DFT results

hexagonal B2CaCo3 [#191]; MS-PBEl; volume 10.7 Å³ per atom
ScAl2Si [I-4m2]; r2SCAN; computed band gap 0.00 eV
tetragonal BrK2ORb [#123]; DD-RSH-CAM; computed band gap 3.46 eV
monoclinic C3Ge2Si4Sn [#8]; PBEsol; computed band gap 0.00 eV
CsAlO2 [I41/amd]; rVV10; formation energy -2.77 eV per atom
FePdPt2 [P4/mmm]; HSE06; bulk modulus 227 GPa
tetragonal Ba2CaGaO [#123]; PBEsol; computed band gap 0.00 eV
trigonal BrCaO6Tl [#149]; LDA; formation energy -0.80 eV per atom
monoclinic Mg2OS [#8]; r2SCAN; lowest optical phonon at the zone centre (negative if imaginary) 93.32 cm⁻¹
MgSnO2 [I4mm], +1% biaxial strain in the (100) plane; B3LYP; computed band gap 3.38 eV
monoclinic CdGaInSe2Te2 [#5], at 2 gigapascals; r²SCAN+SOC; volume 29.7 Å³ per atom
hexagonal CuHfZn4 [#191]; OFR2 (remark: doubtful: it includes the strain energy of another functional's geometry); formation energy -0.14 eV per atom
orthorhombic CdNZr2 [#63]; HSE06 (remark: without LO-TO splitting); highest zone-center phonon frequency 536 cm⁻¹
MgGeSb2 [I-42d], at 1.5 GPa; HSE06; volume 30.4 Å³ per atom
tetragonal BaS2 [#140]; r2SCAN; volume 27.7 Å³ per atom [measured: BaS2 (C2/c): volume = 29.04 Å³/atom (diffraction)]
tetragonal ordered MgS0.5Te0.5 [#122], at 2 gigapascals; vdW-DF-C09; volume 26.9 Å³ per atom